WC gives a freestanding sheet of Bi2Te3 a conduction band minimum below the vacuum level of 4.6 eV. PBE+D3 gives a neutral Si vacancy in Si3P4 (I-43d) (28-atom cell) (remark: doubtful: the average over energy may be far from the value at the Fermi level itself, and can even change the other way) a N(E) within ~0.4 eV of E_F of 0.305 states/eV per atom. revPBE+D3(BJ) gives a ZnGaInO4(11-20) slab (R3m, No. 160) (5.0 Å film) a conduction band minimum below the vacuum level of 4.4 eV. MACE-MPA-0+D3(BJ) (machine-learned potential) gives In4Sc3Y5N12 (I-4m2, No. 119) an arithmetic mean of the Voigt and Reuss shear moduli of 118.4 GPa, a Hill Young's modulus E_H of 290.2 GPa, a maximum phonon frequency at Γ (simulation cell) of 549.9 1/cm, a mixing energy relative to Sc2InN3 and Y2InN3 in the P4/mmm structure of 25.75 meV per atom, a Hill-averaged Poisson ratio of 0.226 and an aggregate compressional wave velocity V_P of 7.256 km s⁻¹. GGA-PBEsol predicts that Si_{B} (site 3 of 5) in B5AlSb6 (P3m1, No. 156) (1 in 20) (remark: doubtful) has a N(E) within ~0.4 eV of E_F of 0.146 states/eV per atom. MACE-MPA-0 (machine-learned potential) gives La3BiAl4O12 (Im-3m) a cell volume per atom of 11 A^3/atom. GGA-PBE predicts that the (010) surface of Ga3AlN4 (C2/m) (6.0 Å film) has a mean nearest-neighbor separation of 1.953 Å, a film thickness (nucleus to nucleus) of 4.436 Å and a minimum nearest-neighbour distance of 1.900 Å. GGA-PBEsol predicts that CrCuS2 (R3m, No. 160) has a unit-cell parameter a of 3.462 Å, a lattice constant c of 18.12 Å, a calculated density of 4.757 g cm⁻³, a mean nearest-neighbor separation of 2.259 Å and a minimum nearest-neighbour distance of 2.179 Å. In the lab, CrCuS2 (R3m) shows a = 3.48, c = 18.689 Å (layered rhombohedral, ordered, hexagonal setting, powder X-ray diffraction). MACE-MPA-0+D3(BJ) (machine-learned potential) predicts that the (001) surface of YNbO4 (P2/c) (10.5 Å film) has a surface energy of 1.1 J m⁻². GGA-PBEsol predicts that SnGeTi2O8 (Pmmm, No. 47) has an avg. distance from Sn to its 6 NNs of 2.027 Å. RPBE+D3 gives a hcp Cd(10-10) slab (10.2 Å film) a work function of 3.9 eV. In experiments on Cd (P63/mmc), the work function is 4 eV (photoelectric). SevenNet-l3i5 (machine-learned potential) predicts that In4PAs3 (Amm2, No. 38) has a bulk modulus B_0 of 50 GPa.